Calculated properties

Calculations on NiAs-type palladium antimonide (ε_biax = +3% in the (0001) plane) with GGA-PBEsol yield a mean atomic volume of 21 Å³/atom. When unstrained PdSb (P63/mmc) is measured, the volume is 20.10 Å³/atom (diffraction). Calculations on fcc platinum (at 10 gigapascals) with WC yield a mean atomic volume of 15 Å³/atom. As measured, Pt (Fm-3m) at ambient pressure has a volume of 15.08 Å³/atom (diffraction). With SevenNet-l3i5 (machine-learned potential), we obtain for Mg2Si [Fm-3m] (-2.25% biaxial strain in the (001) plane) a mean atomic volume of 21 Å³/atom. In experiments on unstrained Mg2Si (Fm-3m), the volume is 21.34 Å³/atom (diffraction). Calculations on AlB2-type tantalum diboride (at 8 gigapascals) with GGA-PBEsol yield a mean atomic volume of 9 Å³/atom. Experimentally, TaB2 (P6/mmm) at ambient pressure has a volume of 8.93 Å³/atom (diffraction). With GGA-PBEsol, we obtain for niningerite (magnesium sulfide) a mean atomic volume of 17 Å³/atom. In experiments on it, the volume is 17.61 Å³/atom (diffraction). With PET-OMat-S (machine-learned potential), we obtain for zirconium dioxide [P4₂/nmc, #137] (ε_biax = +3% in the (001) plane) a mean atomic volume of 12 Å³/atom. In experiments on unstrained ZrO2 (P42/nmc), the volume is 11.16 Å³/atom (diffraction). With GGA-PBEsol, we obtain for Sc₃GaN₄ [Cm, #8] a mean atomic volume of 13 Å³/atom. Calculations on Ba₂CuO₂I [R-3m, #166] with GGA-PBEsol yield a mean atomic volume of 27 Å³/atom. In experiments on Ba2CuO2I (P21/m), the volume is 28.10 Å³/atom (diffraction). With PET-OMAD-S (machine-learned potential), we obtain for calcite calcium carbonate [R-3c, #167] a mean atomic volume of 12 Å³/atom. Measurements on it find a volume of 12.27 Å³/atom (diffraction). With RPBE, we obtain for rock-salt ScN [Fm-3m] a mean atomic volume of 12 Å³/atom. In the lab, ScN (Fm-3m) shows a volume of 11.39 Å³/atom (diffraction). With DFT-LDA, we obtain for β-cristobalite SiO2 [I-42d] a mean atomic volume of 15 Å³/atom. In the lab, SiO2 (P3221) shows a volume of 12.58 Å³/atom (298 K, diffraction). Calculations on B2 TiOs [Pm-3m] with MACE-MPA-0 (machine-learned potential) yield a mean atomic volume of 15 Å³/atom. Experiment gives TiOs (Pm-3m) a volume of 14.61 Å³/atom (diffraction). With DFT-LDA, we obtain for YHg [Pm-3m, #221] a mean atomic volume of 24 Å³/atom. In experiments on it, the volume is 24.96 Å³/atom (diffraction). Calculations on B2 MgAu [Pm-3m, #221] ([001] axis strained uniaxially by -2.4%) with GGA-PBE yield a mean atomic volume of 18 Å³/atom. When unstrained MgAu (Pm-3m) is measured, the volume is 17.31 Å³/atom (diffraction). With optB86b-vdW, we obtain for γ′-TaCo₃ a mean atomic volume of 12 Å³/atom. In experiments on it, the volume is 12.36 Å³/atom (diffraction). Calculations on Pb₂SnS₂Se [I4/mmm, #139] (ε_biax = -0.75% in the (001) plane) with SCAN yield a mean atomic volume of 26 Å³/atom. Calculations on WC-type zirconium monotelluride with PET-OMAD-S (machine-learned potential) yield a mean atomic volume of 23 Å³/atom. In the lab, it shows a volume of 23.63 Å³/atom (diffraction). Calculations on hexagonal gallium nitride ([0001] axis strained uniaxially by -3%) with GGA-PBE yield a mean atomic volume of 12 Å³/atom. Experimentally, unstrained GaN (P63mc) has a volume of 11.52 Å³/atom (diffraction). Calculations on hcp lanthanum (ε_biax = -0.75% in the (10-10) plane) with r2SCAN meta-GGA yield a mean atomic volume of 38 Å³/atom. Experiment gives unstrained La (Fm-3m) a volume of 37.30 Å³/atom (diffraction). With r2SCAN meta-GGA, we obtain for RuAu [P-6m2, #187] a mean atomic volume of 15 Å³/atom. Calculations on B1 strontium sulfide (at 2 gigapascals) with r2SCAN meta-GGA yield a mean atomic volume of 27 Å³/atom. Experiment gives SrS (Fm-3m) at ambient pressure a volume of 27.27 Å³/atom (diffraction). With GFN1-xTB (tight binding), we obtain for GeSi₃ [Fmm2, #42] ([100] axis strained uniaxially by +2%) a mean atomic volume of 24 Å³/atom. Calculations on LiAlSi [F-43m] (-2% biaxial strain in the (110) plane) with PBEsol+D3(BJ) yield a mean atomic volume of 16 Å³/atom. Experimentally, unstrained LiAlSi (F-43m) has a volume of 17.38 Å³/atom (diffraction). Calculations on Sc₂GaN₃ [I4/mmm, #139] with TPSS yield a mean atomic volume of 11 Å³/atom.